{"compound": "PdLaSi2", "space_group": "Cmcm", "system": "+1.5% biaxial strain in the (001) plane", "method": "r²SCAN", "volume [Å³/atom]": 20.0}
{"compound": "KCdN3O6", "space_group": "R3", "method": "GGA-PBEsol", "bulk modulus [GPa]": 32}
{"compound": "W3Co2Cu3", "space_group": "P-62m", "system": "on the lattice of Ti3Co2Cu3", "method": "r²SCAN", "remark": "doubtful: the average over energy may be far from the value at the Fermi level itself, and can even change the other way", "density of states within about 0.2 eV of the Fermi level [states/eV per atom]": 0.809}
{"compound": "CrCu2SiSe4", "space_group": "Pmn21", "system": "+3.6% biaxial strain in the (100) plane", "method": "vdW-DF2", "density of states within about 0.4 eV of the Fermi level [states/eV per atom]": 0.400, "spin polarisation near the Fermi level [%]": 96.50, "largest spin moment on one atom [μB]": 3.605}
{"compound": "rutile VO2", "space_group": "P42/mnm", "method": "HSEsol", "largest spin moment on one atom [μB]": 1.024}
{"compound": "AlGaPAs", "space_group": "Pmm2", "system": "+2.25% biaxial strain in the (100) plane, other dimensions held", "method": "SevenNet-l3i5+D3(BJ) (machine-learned potential)", "energy relative to the unstrained cell [meV/atom]": 11.98, "mean in-plane stress, positive in tension [GPa]": 3.795}
{"compound": "NiPtCo", "space_group": "P3m1", "system": "+3% biaxial strain in the (11-20) plane, other dimensions held", "method": "GGA-PBEsol", "density of states within about 0.2 eV of the Fermi level [states/eV per atom]": 1.265, "mean Fermi velocity [10⁵ m/s]": 3.072, "spin polarisation near the Fermi level [%]": -71.41, "largest spin moment on one atom [μB]": 1.875, "mean in-plane stress, positive in tension [GPa]": 14.41}
{"compound": "C5H5N3O", "space_group": "P-1", "system": "at 2 GPa", "method": "r2SCAN+D3(BJ)", "lattice constant a [Å]": 4.902, "lattice constant b [Å]": 5.536, "lattice constant c [Å]": 9.412, "density [g/cm³]": 1.739, "mean distance to the nearest neighbour [Å]": 1.144, "shortest distance from N to its first shell of neighbours [Å]": 1.011, "lab value": "C5H5N3O (P-1): a = 5.126, b = 5.71, c = 9.856 Å (100 K, high-resolution powder X-ray diffraction, on the paper's own axes)"}
{"compound": "Na2ScTiS4", "space_group": "P2/m", "method": "r²SCAN", "volume [Å³/atom]": 19.2}
{"compound": "Ca2OPo", "space_group": "P4/nmm", "method": "PET-MAD-S 1.6 (machine-learned potential)", "elastic constant C44 [GPa]": 18.74, "Poisson's ratio (Hill average)": 0.297}
{"compound": "Al2InC", "space_group": "P63/mmc", "method": "MACE-MPA-0 (machine-learned potential)", "elastic constant C11 [GPa]": 173.0, "elastic constant C12 [GPa]": 60.93, "elastic constant C13 [GPa]": 18.37, "elastic constant C33 [GPa]": 116.1, "elastic constant C44 [GPa]": -8.47}
{"compound": "NbCa2N3", "space_group": "C2/c", "system": "-3% biaxial strain in the (010) plane, other dimensions held", "method": "SevenNet-l3i5+D3(BJ) (machine-learned potential)", "energy relative to the unstrained cell [meV/atom]": 18.74, "mean in-plane stress, positive in tension [GPa]": -6.940}
{"compound": "Hf6ZrTiN2", "space_group": "P4/mmm", "method": "r2SCAN+D3(BJ)", "density of states within about 0.2 eV of the Fermi level [states/eV per atom]": 0.813}
{"compound": "Co3Rh3Mo2", "space_group": "Amm2", "method": "r²SCAN", "density of states within about 0.2 eV of the Fermi level [states/eV per atom]": 0.630, "spin polarisation near the Fermi level [%]": 11.81, "largest spin moment on one atom [μB]": 1.298}
{"compound": "PdCs2Te2", "space_group": "Immm", "method": "MACE-MPA-0 (machine-learned potential)", "lowest optical phonon at the zone centre (negative if imaginary) [cm⁻¹]": 31.20}
{"compound": "Nb3Se2", "space_group": "I4/mmm", "method": "LDA", "density of states within about 0.2 eV of the Fermi level [states/eV per atom]": 0.440}